Computed values

ordered Ga$_{0.2}$Al$_{0.8}$P$_{0.4}$Sb$_{0.6}$ [Imm2]; DFT-PBEsol; V/N 25.4 A^3/atom
AgCdCuSiTe$_4$ [C2]; DFT-PBEsol; V/N 28.9 A^3/atom
AsNiTi$_2$ [P2$_1$/m]; DFT-r2SCAN; V/N 14.8 A^3/atom
CaO$_3$Zn$_2$ [Immm]; DFT-r2SCAN; V/N 11.6 A^3/atom
AuO [C2/c]; MACE-MPA-0 (machine-learned potential); V/N 16.8 A^3/atom
Pd$_3$S$_8$V$_2$ [P$\bar{3}$m1]; PET-MAD-S 1.6+D3(BJ) (machine-learned potential) (remark: doubtful: it relaxed to a cell whose proportions differ from the given one's by over 8%); V/N 21.5 A^3/atom
Ca2WO5 [C2]; DFT-r2SCAN; V/N 15.1 A^3/atom
HoIn$_3$ [Pm$\bar{3}$m]; SevenNet-0 (machine-learned potential); V/N 25.0 A^3/atom [experimental value: volume 23.86 Å³/atom (diffraction)]